VNbCe₂O₈ (I4̄) | HSE03 | maximum atom-resolved spin moment: 0.926 μ_B
AlInO₃ (I4/mcm) | GW (G₀W₀@PBE) | theoretical E_gap: 1.63 eV
3R-molybdenum(IV) selenide | GFN1-xTB (tight binding) (remark: doubtful: it relaxed to a cell whose proportions differ from the given one's by over 8%) | harmonic mean of the directional hole effective masses: 1.269 m_0; vs experiment: MoSe2 (P63/mmc): hole mass 0.6 m_e (monolayer, 80 K, micro-ARPES)
RuTi (Pm3̄m), constrained to the ZrRu lattice | GGA-PBEsol (remark: without LO-TO splitting) | ω_max(Γ): 131 cm^-1
CuAgCd (Imma) | PET-MAD-S 1.6 (machine-learned potential) | bulk elastic modulus: 89 GPa
NbHfN₂ (P6̄m2) | PET-OMat-S (machine-learned potential) | G_Hill: 180.4 GPa | polycrystalline Young's modulus (Hill): 444.6 GPa | elastic tensor component C11: 506.4 GPa | elastic tensor component C12: 146.1 GPa | elastic tensor component C13: 134.2 GPa | elastic tensor component C33: 662.6 GPa
α-germanium(II) telluride (R3m), at 6 gigapascals | DFT-LDA | volume per atom: 24.0 Å^3/atom; vs experiment: GeTe (Fm-3m) at ambient pressure: volume 27.16 Å³/atom (diffraction)
MoSiC₂ (P6₃mc), (101̄0) biaxial strain, ε = -1% | AM05 | mean density of states in a window of roughly ±0.2 eV centred on EF: 0.344 states/eV per atom
monoclinic ZrO2 (P21/c) | GGA-PBEsol | formation energy per atom: -3.56 eV atom⁻¹; vs experiment: formation enthalpy -261.5 kcal/mol (monoclinic, 298 K)
Ti₂ZrHf₃N₆ (Pm), biaxially strained by +1.5% in the (001) plane, cell otherwise fixed | PET-OMAD-S (machine-learned potential) | energy difference ΔE with respect to the unstrained lattice: 7.942 meV per atom | average in-plane stress (tensile positive): 7.636 GPa
PdCrOSe (Pm) | DFT-LDA | formation energy per atom: -0.74 eV atom⁻¹
AgCrS2 (P-3m1) | LDA+U | maximum atom-resolved spin moment: 2.964 μ_B; vs experiment: AgCrS2 (R3m): ordered moment 2.66 μB (for Cr, 1.5 K, neutron powder diffraction)
Zr2SSeTe2 (P3m1) | rev-vdW-DF2 | crystal density: 5.641 g/cm^3 | ⟨dNN⟩: 2.720 Å | length of lattice vector a: 3.817 Å | unit cell dimension c: 12.80 Å | average nearest-neighbor distance at the 6-coordinate Zr site: 2.770 Å
ordered In₀.₇₅Al₀.₂₅N (Cmmm) | DFT-LDA | theoretical direct gap Eg,dir: 0.508 eV
GeTi₃O₈ (P312) | r²SCAN (remark: doubtful) | length of lattice vector a: 5.783 Å
Ge₂Si (P3m1), -1% [112̄0] uniaxial strain | PET-OMAD-S (machine-learned potential) | energy difference ΔE with respect to the unstrained lattice: 0.856 meV per atom | uniaxial stress (tension positive): -1.242 GPa
Cd2AsCl (P3m1), at 6 GPa | GGA-PBE | volume per atom: 25.0 Å^3/atom
Co₂NBr (P4̄m2) | PET-MAD-S 1.6 (machine-learned potential) | volume per atom: 13.9 Å^3/atom
cadmium dichloride (R3̄m), biaxially strained by +2% in the (0001) plane, cell otherwise fixed | PBE+D3(BJ) | lowest optical phonon frequency at Γ (imaginary shown as negative): 122.2 cm^-1 | average electronic part of the relative permittivity: 3.400 | static refractive index n(0) averaged over directions: 1.844 | birefringence Δn (ne − no): -0.188; vs experiment: unstrained CdCl2 (R-3m): refractive index 1.85 (at 589 nm, middle principal value)
SbPbBiO6 (P312) | GGA-PBE (remark: without LO-TO splitting) | ω_max(Γ): 557 cm^-1
Ru2Ni2GeSi3 (Pm) | PW91 | volume per atom: 13.5 Å^3/atom
Bi₂Sb₄Se₃Te₆, two-dimensional structure | HSE | EA: 4.37 eV
ordered GaTe₀.₃₇₅Se₀.₃₇₅S₀.₂₅ (Cm) | SevenNet-0+D3(BJ) (machine-learned potential) | formation energy per atom: -0.50 eV atom⁻¹
boron nitride, two-dimensional structure, in-plane εxx = εyy = +3% | GGA-PBEsol (remark: without LO-TO splitting) | ω_max(Γ): 1205 cm^-1
boron subphosphide (R3̄m), at 3 gigapascals | GGA-PBE | volume per atom: 8.6 Å^3/atom
trigonal elemental selenium (P3₂21), (0001) biaxial strain, ε = -2% | PBE+D3(BJ) | length of lattice vector a: 3.980 Å | unit cell dimension c: 5.192 Å | crystal density: 5.524 g/cm^3 | ⟨dNN⟩: 2.455 Å | minimum first-shell coordination distance d_min of Se: 2.455 Å | maximum distance from Se to its first-shell neighbors: 2.455 Å; vs experiment: unstrained Se (P3121): a = 4.36, c = 4.95 Å (298 K, crystalline); unstrained Se (grey, P3121): density 4810 kg/m³, or 4.81 g/cm³
ordered GaTe₀.₅S₀.₅ (R3̄m) | DFT-LDA | volume per atom: 20.8 Å^3/atom
ordered RuGe₀.₇₅Sn₀.₂₅ (R3), (0001) biaxial strain, ε = +0.8% | MACE-MPA-0 (machine-learned potential) | volume per atom: 15.5 Å^3/atom
Al₄NiCo₂Ir (Pmmm), (001) biaxial strain, ε = -1.5% | GGA-PBEsol | length of lattice vector a: 2.848 Å | lattice parameter b: 5.662 Å | unit cell dimension c: 5.925 Å | crystal density: 8.285 g/cm^3 | ⟨dNN⟩: 2.466 Å | minimum first-shell coordination distance d_min of Co: 2.436 Å
HfSeTe, two-dimensional structure, in-plane εxx = εyy = +3% | GGA-PBEsol | lowest optical phonon frequency at Γ (imaginary shown as negative): 79.39 cm^-1
NbTiZrN₃ (I4mm), (001) biaxial strain, ε = +1% | GGA-PBE | mean density of states in a window of roughly ±0.2 eV centred on EF: 0.450 states/eV per atom | energy difference ΔE with respect to the unstrained lattice: 4.043 meV per atom | average in-plane stress (tensile positive): 5.997 GPa
InGa3SeS3 (P3m1) | LDA (VWN) | harmonic mean of the directional hole effective masses: 0.285 m_0